Ni6SnW [Pmm2]
functional: r2SCAN
atomic volume: 12.0 Å3/atom

K16Mo7O29 [Pm]
functional: r2SCAN
atomic volume: 19.4 Å3/atom

CuCdZnTe3 [P-3m1]
functional: r²SCAN+rVV10
atomic volume: 28.2 Å3/atom

CuAu5In [P21/m]
functional: r2SCAN
atomic volume: 17.2 Å3/atom

C7Sc6Ta2 [Fm-3m]
functional: r2SCAN
atomic volume: 12.8 Å3/atom

ZrTi3N4 [Pm-3m]
functional: r2SCAN
atomic volume: 10.2 Å3/atom

CaGe [I4_1/amd]
functional: r2SCAN
atomic volume: 24.8 Å3/atom

magnesium chromate [R-3c]
functional: r²SCAN0
atomic volume: 13.4 Å3/atom
experiment: MgCrO4 (Cmcm): volume = 11.78 Å³/atom (diffraction)